Computed values

Formula; Space group; Case; expt.; Theory; Remark; Result
Cd2ZnSeSTe; Pmm2; 1 + 1 superlattice; -; PBEsol; -; hole mass (harmonic mean over directions) 0.138 m_e
SnS2; -; isolated sheet, double layer, interlayer rotation 180°, S at the Sn top site; -; PBE+D3(BJ); -; ionization energy 6.74 eV
GaInO3 II; -; -; GaInO3 (β-Ga2O3 type, C2/m): band gap 3.3 eV (approximate); PBEsol; -; computed band gap 1.49 eV
InS; -; isolated sheet, double layer, 180° relative rotation, S facing a hollow of the other layer; -; PBE+D3(BJ); -; "lattice constant a 3.875 Å; mean distance to the nearest neighbour 2.534 Å; height between the outermost atoms 13.20 Å; spacing of the two layers' centres 8.016 Å"
WS2; -; isolated sheet, double layer, interlayer rotation 180°, S at the W top site; -; PBE+D3(BJ); -; binding energy of the two layers 0.530 J/m²
monoclinic Cd2SeSO8; C2/m, #12; m/n superlattice, m = 2, n = 2; -; PBE; -; energy of formation -1.11 eV/atom
GeSe; -; sheet, two layers, turned 180°, Ge over a hollow; -; LDA; doubtful; ionization energy 5.38 eV
monoclinic HfTiN2; C2/m, #12; -; -; r²SCAN; -; density of states within about 0.4 eV of the Fermi level 0.378 states/eV per atom
ZrSnHf2O8; Cmmm; 2 + 2 superlattice; -; SevenNet-l3i5 (machine-learned potential); -; volume 12.9 Å³/atom
Zr4C2SeS; P-6m2; 1 + 1 superlattice; -; r²SCAN; -; density of states within about 0.4 eV of the Fermi level 0.235 states/eV per atom
hexagonal HfZrMo2N4; P-6m2, #187; m/n superlattice, m = 2, n = 2; -; PBE; -; density of states within about 0.4 eV of the Fermi level 0.292 states/eV per atom
monoclinic LiGaSeS; P2/c, #13; m/n superlattice, m = 2, n = 2; -; LDA; -; volume 16.9 Å³/atom
orthorhombic WGaB; Cmcm, #63; -; -; PET-MAD-S 1.6 (machine-learned potential); -; "shear modulus (Hill average) 147.9 GPa; Young's modulus (Hill average) 365.5 GPa; highest zone-centre vibration of the computed cell 736.2 cm⁻¹; Poisson's ratio (Hill average) 0.236; longitudinal speed of sound in a polycrystal 5.799 km/s; transverse speed of sound in a polycrystal 3.409 km/s"
face-centered cubic Co; -; -; Co (cubic close-packed (fcc), nanocrystalline, Fm-3m): ordered moment 1.8 μB (film, 21.6 nm, for Co, 300 K, SQUID magnetometry); r²SCAN; -; "density of states within about 0.4 eV of the Fermi level 0.727 states/eV per atom; spin polarisation near the Fermi level -65.29 %; largest spin moment on one atom 1.907 μB"
ZrNbCN; P4/mmm; 1 + 1 superlattice; -; TPSS; -; density of states within about 0.4 eV of the Fermi level 0.378 states/eV per atom
rhombohedral LaAgO2; R-3m, #166; -; -; r²SCAN; doubtful; hole mass (harmonic mean over directions) 2.636 m_e
3R-MoSe2; R3m, #160; -; MoSe2 (2H, P63/mmc): electronic permittivity 17.1 (in the basal plane, infrared reflectivity); PBE+D3(BJ); -; mean electronic relative permittivity 14.67
hexagonal TiMoSe2S2; P-6m2, #187; m/n superlattice, m = 2, n = 2; -; PBE+D3(BJ); -; volume 19.0 Å³/atom
WSeTe; -; isolated sheet, double layer, interlayer rotation 180°, Te at the Se top site; -; r²SCAN; -; computed band gap 0.87 eV
orthorhombic In2Al2SbAsP2; Pmm2, #25; m/n superlattice, m = 3, n = 3; -; PET-OMat-S (machine-learned potential); -; energy of formation -0.29 eV/atom
orthorhombic RbCaYTe3; Cmcm, #63; -; -; MACE-MPA-0 (machine-learned potential); -; elastic Debye temperature 130.0 K
NbS2; -; isolated sheet; -; PBE; doubtful: it includes the strain energy of another functional's geometry; energy of formation -1.03 eV/atom
Al2SeS; -; isolated sheet, parallel bilayer, Se-on-S stacking; -; revPBE+D3(BJ); doubtful; ionization energy 5.89 eV
trigonal Ta2SnSiC4; P3m1, #156; m/n superlattice, m = 2, n = 2; -; PBEsol; -; volume 13.6 Å³/atom
trigonal CsKSn2P2; P3m1, #156; m/n superlattice, m = 2, n = 2; -; LAK; -; mean electron mass 0.17 m_e
YHO2; P21/m; -; -; r²SCAN; -; mean distance from Y to its 7 nearest neighbours 2.338 Å
tetragonal InGaAl2P4; P-4m2, #115; m/n superlattice, m = 1, n = 1; -; r²SCAN; -; computed band gap 1.93 eV
monoclinic YNbO4; P2/c, #13; -; -; SCAN; -; mean electron mass 2.06 m_e
orthorhombic TiNbCuRuAl4; Pmm2, #25; m/n superlattice, m = 1, n = 1; -; PET-OMAD-S (machine-learned potential); -; energy of formation -0.31 eV/atom
trigonal TaWSe2S2; P3m1, #156; m/n superlattice, m = 4, n = 4; -; rev-vdW-DF2; -; energy of formation -0.86 eV/atom
CuPt-ordered InGaSb2; R3m, #160; -; -; PET-OMAD-S (machine-learned potential); -; energy of formation -0.08 eV/atom
K2Cd2PSb; P3m1; -; -; PBE+D3; -; computed band gap 0.00 eV